When Cu1 Li2 Si1 (space group F-43m, No. 216) is calculated with r²SCAN, the smallest eigenvalue of the plasma frequency tensor is 7.04 eV, the solar absorption efficiency of a flat surface is 26 %, the negative of the ratio of the real to the imaginary part of the permittivity at 532 nm is 1.42, the optical reflectivity at a wavelength of 532 nm is 54 %, the visible light transmission (VLT) at 10 nm film thickness is 87 % and the difference in %R between polarizations (λ = 532 nm) is 0 points.

We ran r²SCAN on Cl6 Te1 Zn4 (space group F-43m, No. 216) and found that its cell volume per atom is 32.7 Å³/atom.

We ran HSE06 on CsScTe2 (space group P63/mmc) and found that its computed energy band gap is 1.57 eV.

We ran r2SCAN+rVV10, averaged at 300 K on Fe2 Ga2 S5 (space group P-3m1, No. 164) and found that its average hole effective mass is 3.41 mₑ.

We ran GGA-PBEsol on Be2 Li2 O3 (space group C2/m, No. 12) (remark: without LO-TO splitting) and found that its highest-frequency Γ mode without LO–TO splitting is 889 1/cm.

When N2 Ta1 W1 (space group P-6m2, No. 187) is calculated with r²SCAN, the E_f is -0.72 eV per atom.

When lithium antimonate (space group C2/m, No. 12) is calculated with r2SCAN, of the electrons alone, at long wavelengths, the index of refraction (n) is 1.805 and the Δn is 0.220.

We ran GGA-PBEsol on Al4 Au3 Ge1 Li1 (space group Imm2, No. 44) and found that its E_f is -0.38 eV per atom.

We ran r²SCAN on Ba2 Ca1 H1 O6 Ta1 (space group Cm, No. 8) and found that its cell volume per atom is 14.2 Å³/atom.

We ran a calculation of effective masses (r2SCAN on HSE06's structure, without spin-orbit coupling) on Ge1 Li8 O6 (space group R-3, No. 148) and found that its average hole effective mass is 4.22 mₑ, its m*_DOS,e is 0.67 mₑ, its lightest principal electron mass is 0.60 mₑ, its maximum directional electron effective mass is 0.73 mₑ, its vertical energy gap from the conduction band edge to the next band up is 3.34 eV and its density of states effective mass of holes m_dh is 12.25 mₑ.

We ran r2SCAN+rVV10 on Ba1 K1 Sb1 (space group P63/mmc, No. 194) and found that its crystal density is 4.32 g/cm3, its decomposition energy (negative if stable) is -62 meV/atom and its atomization energy per atom is 3.01 eV per atom.

When B2 H6 Sr1 (space group R3m, No. 160) is calculated with optB86b-vdW, the magnetic moment per atom is 0.00 μ_B/atom.

We ran r²SCAN on gallium trifluoride (space group R-3c, No. 167) and found that its crystal density is 4.56 g/cm3, its decomposition energy (negative if stable) is -1028 meV/atom and its atomization energy per atom is 4.27 eV per atom. As measured, it has a density of 4.47 g/cm³ (trigonal, heated in F2 at 630 C) and a cohesive energy of 4.35 eV per atom (heats of formation).

When Au1 Mn2 Pd1 (space group I4/mmm, No. 139) is calculated with r²SCAN, the computed energy band gap is 0.00 eV.

We ran r²SCAN on Cd5 Ga1 Pd2 (space group I4/mcm, No. 140) and found that its magnetic moment per atom is 0.00 μ_B/atom.

We ran HSE06 on cesium hexafluoroiodate(V) (space group R-3, No. 148) and found that its computed min. direct gap is 5.26 eV.

We ran HSE06 on caesium zinc phosphate (space group Pnma, No. 62) and found that its computed min. direct gap is 6.11 eV.

When K4 Se4 Ti1 (space group Pnma, No. 62) is calculated with r2SCAN+rVV10, the crystal density is 2.97 g/cm3, the decomposition energy (negative if stable) is 14 meV/atom and the atomization energy per atom is 3.61 eV per atom.

We ran PBE, for the best-conducting or the mean polarisation on Au1 Ba1 Li1 (space group P-6m2, No. 187) (wavelength: 530, thickness: 10) and found that its energy of the lowest-lying plasmon mode for the most conducting or the mean polarization is 3.25 eV.

We ran r2SCAN+rVV10 on NaB2F7 (space group Cmcm) and found that its magnetic moment per atom is 0.00 μ_B/atom.

We ran r²SCAN on TmPd4Al (space group I4/mmm) and found that its E_f is -0.99 eV per atom.

We ran GGA-PBEsol on CsAu2Ga (space group R-3m) and found that its electrical resistivity of a square nanowire 8 nm wide at 300 K is 43.9 μΩ·cm.

We ran r²SCAN on Ga2 Ni1 Pa1 (space group Cmcm, No. 63) and found that its E_f is -0.43 eV per atom.

When Ni1 Sb1 Se1 (space group P213, No. 198) is calculated with r2SCAN+rVV10, the cell volume per atom is 18.7 Å³/atom. In experiments on Ni1 Sb1 Se1 (P213), the volume is 18.79 Å³/atom (diffraction).

We ran r²SCAN on magnesium hexafluorozirconate (space group Fm-3m, No. 225) (remark: without LO-TO splitting) and found that its highest-frequency Γ mode without LO–TO splitting is 656 1/cm.

When chromium trifluoride (space group R-3c, No. 167) is calculated with r2SCAN+U, the site magnetic moment (max.) is 2.40 μ_B, the J_s is 0.00 T and the energy advantage of parallel spin alignment over the best alternative arrangement is -7 meV per magnetic atom. As measured, CrF3 (R-3c) has an ordered moment of 3 μB (for Cr, 4.2 K).

When Ag1 Na1 Se1 (space group P4/nmm, No. 129) is calculated with HSE06, the computed energy band gap is 0.97 eV.

We ran r2SCAN with spin-orbit coupling on hexagonal potassium bismuthide (space group P63/mmc, No. 194) and found that its E_inv (r2SCAN, negative for inverted bands) is 0.10 eV.

We ran r²SCAN on Mg4 P1 S4 Sc1 (space group Pm, No. 6) and found that its cell volume per atom is 18.0 Å³/atom.

We ran r2SCAN+rVV10 on lead bromide iodide (space group Pnma, No. 62) (remark: without LO-TO splitting) and found that its highest-frequency Γ mode without LO–TO splitting is 135 1/cm.

We ran r²SCAN on yttrium nickel borocarbide (space group I4/mmm, No. 139) and found that its magnetic moment per atom is 0.00 μ_B/atom.

We ran rev-vdW-DF2 on antimony monoiodide (space group C2/m, No. 12) and found that its crystal density is 5.41 g/cm3 and its decomposition energy (negative if stable) is 30 meV/atom.